DFT results

1. tetragonal RhSn2 (I4/mcm), -2% biaxial strain in the (110) plane: r²SCAN cell volume per atom 19 Å³/atom; vs experimental value: unstrained RhSn2 (I4/mcm): volume = 19.25 Å³/atom (diffraction)